{"formula": "GaAl2Sb3", "sg": "P3m1", "case": "at 4 GPa", "xc": "GGA-PBEsol", "remark": "without LO-TO splitting", "highest-frequency Γ mode without LO–TO splitting [cm^-1]": 347}
{"formula": "rutile-type SiO2", "experiment": "optical gap = 8.75 eV (single crystal, 290 K, optical absorption threshold)", "xc": "HSE06@PBE", "calculated energy gap [eV]": 7.98}
{"formula": "Ru2GeSi", "sg": "P21, no. 4", "xc": "rev-vdW-DF2", "remark": "doubtful: it includes the strain energy of another functional's geometry", "E_f [eV per atom]": -0.41}
{"formula": "MoSi2-type Au2Al", "sg": "I4/mmm, no. 139", "case": "-3% uniaxial strain along [001]", "xc": "PBE+D3(BJ)", "lowest optical phonon frequency at Γ (imaginary shown as negative) [cm^-1]": 100.1}